Calculated properties

LuMo6S8 [R-3]
functional: vdW-DF2
remark: doubtful
density of states within about 0.4 eV of the Fermi level: 0.297 states/eV per atom

Co3IrSiGe [Pm, monoclinic]
functional: revPBE
density of states within about 0.4 eV of the Fermi level: 0.897 states/eV per atom
spin polarisation near the Fermi level: -25.43 %
largest spin moment on one atom: 1.019 μB

beta-Fe2PO5 [I4_1/amd, tetragonal], +2% biaxial strain in the (001) plane, other dimensions held
functional: PBEsol
density of states within about 0.4 eV of the Fermi level: 0.314 states/eV per atom
largest spin moment on one atom: 3.730 μB
energy relative to the unstrained cell: 10.89 meV/atom
mean in-plane stress, positive in tension: 7.960 GPa
observed: unstrained Fe2PO5 (Pnma): ordered moment 4.22 μB (for Fe, the larger of two iron sites, at 12.1 K)

ordered WSe0.25Te1.75 [Pm, monoclinic], +3.38% shear strain between [001] and [010]
functional: PBE+D3(BJ)
density of states within about 0.4 eV of the Fermi level: 0.286 states/eV per atom
energy relative to the unstrained cell: 3.093 meV/atom
shear stress: 1.180 GPa

CrVCN [Cm, monoclinic]
functional: PBE
remark: not the ground state
density of states within about 0.4 eV of the Fermi level: 0.755 states/eV per atom
largest spin moment on one atom: 1.454 μB

Fe2PtPd [Pmmm]
functional: WC
density of states within about 0.4 eV of the Fermi level: 0.777 states/eV per atom
spin polarisation near the Fermi level: -50.10 %
largest spin moment on one atom: 2.990 μB

Ni2MnIn [P4/mmm, tetragonal]
functional: PBE
density of states within about 0.4 eV of the Fermi level: 0.704 states/eV per atom
spin polarisation near the Fermi level: -20.92 %
largest spin moment on one atom: 3.501 μB
observed: Ni2MnIn (Fm-3m): ordered moment 3.7 μB (for Mn, 15 K, XMCD)

Ti4Nb3Al9 [P4/mmm, tetragonal], -3% biaxial strain in the (001) plane, other dimensions held
functional: PBE
density of states within about 0.4 eV of the Fermi level: 0.602 states/eV per atom

Ta5P6 [P6_3/mcm, hexagonal]
functional: PBEsol
density of states within about 0.4 eV of the Fermi level: 0.397 states/eV per atom

ordered TaS0.5Se1.5 [R3m, rhombohedral], +3% biaxial strain in the (0001) plane
functional: LDA
remark: doubtful
density of states within about 0.4 eV of the Fermi level: 0.617 states/eV per atom

Te [Cmmm]
functional: PBE
density of states within about 0.4 eV of the Fermi level: 0.579 states/eV per atom

ordered AlP0.875Sb0.125 [R3m, rhombohedral]
functional: PBE
density of states within about 0.4 eV of the Fermi level: 0.044 states/eV per atom

Fe2PtPdNi8 [P2/m, monoclinic], +3% biaxial strain in the (001) plane
functional: LDA
density of states within about 0.4 eV of the Fermi level: 1.157 states/eV per atom
spin polarisation near the Fermi level: -58.68 %
largest spin moment on one atom: 2.941 μB

ordered Sn0.4375Ge0.125Si0.4375 [P3m1, trigonal], at 4 GPa
functional: r²SCAN
density of states within about 0.4 eV of the Fermi level: 0.132 states/eV per atom

Ti3Pt2CuAl6 [Imm2]
functional: LDA
density of states within about 0.4 eV of the Fermi level: 0.525 states/eV per atom

Mo3Si5C8 [P3m1, trigonal], -0.75% biaxial strain in the (0001) plane
functional: rSCAN
density of states within about 0.4 eV of the Fermi level: 0.376 states/eV per atom

TaNb5C2N4 [C2/m], -1.6% biaxial strain in the (010) plane
functional: r²SCAN
density of states within about 0.4 eV of the Fermi level: 0.331 states/eV per atom
energy relative to the unstrained cell: 10.86 meV/atom
mean in-plane stress, positive in tension: -9.940 GPa

TaW2MoS8 [P-6m2, hexagonal], +1% biaxial strain in the (0001) plane, other dimensions held
functional: PBE+D3(BJ)
density of states within about 0.4 eV of the Fermi level: 0.174 states/eV per atom
energy relative to the unstrained cell: 2.833 meV/atom
mean in-plane stress, positive in tension: 2.790 GPa

klockmannite CuSe
functional: LDA
density of states within about 0.4 eV of the Fermi level: 0.331 states/eV per atom

PbSiGe2 [P3m1], on the lattice of SnSiGe2
functional: PBE
density of states within about 0.4 eV of the Fermi level: 0.149 states/eV per atom

SnSb [P6_3/mmc, hexagonal]
functional: LDA
density of states within about 0.4 eV of the Fermi level: 0.474 states/eV per atom

ordered Hf0.6Zr0.4STe [P3m1, trigonal], +1.5% biaxial strain in the (0001) plane
functional: r²SCAN
remark: doubtful
density of states within about 0.4 eV of the Fermi level: 0.141 states/eV per atom

C5Si7 [Cm, monoclinic]
functional: PBE
density of states within about 0.4 eV of the Fermi level: 0.170 states/eV per atom

La5Si5I3 [C2/m, monoclinic], -1% biaxial strain in the (001) plane
functional: PBEsol
density of states within about 0.4 eV of the Fermi level: 0.381 states/eV per atom
energy relative to the unstrained cell: 1.365 meV/atom
mean in-plane stress, positive in tension: -0.801 GPa

VMo3S6Se2 [Pm, monoclinic]
functional: vdW-DF-cx
density of states within about 0.4 eV of the Fermi level: 0.254 states/eV per atom

ordered W0.5Mo0.5Se0.5Te1.5 [Pm, monoclinic], +2% biaxial strain in the (001) plane
functional: LDA
density of states within about 0.4 eV of the Fermi level: 0.362 states/eV per atom

TaNb5P6 [Imm2, orthorhombic], -1.2% biaxial strain in the (010) plane
functional: PBE
density of states within about 0.4 eV of the Fermi level: 0.245 states/eV per atom
energy relative to the unstrained cell: 4.709 meV/atom
mean in-plane stress, positive in tension: -3.844 GPa

HfZrV2S8 [P2/m], spins ferromagnetic
functional: LDA
density of states within about 0.4 eV of the Fermi level: 0.561 states/eV per atom
spin polarisation near the Fermi level: 37.01 %
largest spin moment on one atom: 0.698 μB

Fe2Si5 [P4/mmm, tetragonal], -3% biaxial strain in the (001) plane
functional: PBE
density of states within about 0.4 eV of the Fermi level: 0.343 states/eV per atom
energy relative to the unstrained cell: 27.15 meV/atom
mean in-plane stress, positive in tension: -11.77 GPa

V2HfMoSe8 [Cmmm, orthorhombic]
functional: SCAN
density of states within about 0.4 eV of the Fermi level: 0.480 states/eV per atom
spin polarisation near the Fermi level: 73.02 %
largest spin moment on one atom: 1.750 μB

HfCo6Ge6 [P6/mmm, hexagonal]
functional: PBE
density of states within about 0.4 eV of the Fermi level: 0.678 states/eV per atom

NbSn3Se8 [P-6m2, hexagonal]
functional: rev-vdW-DF2
density of states within about 0.4 eV of the Fermi level: 0.504 states/eV per atom